crystal  symmetry  case  functional  remark  result  experimental value
Ga6AlP3As4  R3m, no. 160  -  r2SCAN  -  atomic volume 21.7 A^3/atom  -
NaLiTe  P4/nmm  -  PET-OMAD-S (machine-learned potential)  -  atomic volume 24.4 A^3/atom  NaLiTe (Pnma): volume = 25.07 Å³/atom (diffraction)
nickel monosilicide  P2_13, no. 198  at the lattice parameters of NiGe  r2SCAN  doubtful: the average over energy may be far from the value at the Fermi level itself, and can even change the other way  density of electronic states g(E) within roughly 0.2 eV on either side of the Fermi level 0.368 states/eV per atom  -
ScInNb2O8  P2, no. 3  -  TASK  -  electron effective mass 2.23 m_0  -
WPt2Cu  P4/mmm, no. 123  (100) plane strained biaxially by +1.5%  TM  -  density of electronic states g(E) within roughly 0.2 eV on either side of the Fermi level 0.471 states/eV per atom; mean magnitude of the group velocity on the Fermi surface 5.537 10⁵ m/s; total energy per atom referenced to zero strain 8.281 meV per atom; direction-averaged in-plane stress σip (positive for tension) 6.929 GPa  -
TaSiC2  Pmn2_1, no. 31  -  r2SCAN  -  density of electronic states g(E) within roughly 0.2 eV on either side of the Fermi level 0.324 states/eV per atom  -
Sr4Ir2Pt2C3N  Fmmm  -  PBEsol  without LO-TO splitting  top zone-centre optical mode 944 1/cm  -
Cs2Ag2Cd2Te3Se  C2  -  PBEsol  doubtful  εs 13.8  -
Na5H4F  R-3m, no. 166  -  r2SCAN  -  mh* (harmonic average over directions) 2.319 m_0  -
Na2ZrBr6  Fm-3m, no. 225  -  PBEsol  -  calculated VBM–CBM gap 2.48 eV  -
MoRh2  Immm, no. 71  -  r2SCAN  -  ρ(300 K) 22.6 μΩ·cm  -
BaPdO3  Pm-3m  -  PBEsol+DMFT  -  calculated VBM–CBM gap 0.00 eV  -
Sc6Sn2C  P-3m1, no. 164  -  MACE-MPA-0 (machine-learned potential)  -  heat of formation -0.61 eV/atom  -
MgSc2Zr  P4/mmm, no. 123  -  PBEsol  without LO-TO splitting  top zone-centre optical mode 242 1/cm  -
AgInRuH6  P312  -  HSE06  -  calculated VBM–CBM gap 1.61 eV  -
YSc2GaN4  Cmmm  -  HSE06  -  calculated VBM–CBM gap 1.56 eV  -